DFT-PBEsol run on TaTiCo6 (space group P-6m2) (remark: without LO-TO splitting) finished: highest Γ-point phonon frequency = 308 cm⁻¹
DFT-PBEsol run on α-ditantalum carbide, at 9 GPa finished: cell volume per atom = 13.2 Å³/atom; vs measured: Ta2C (P-3m1) at ambient pressure: volume 13.77 Å³/atom (293 K, diffraction)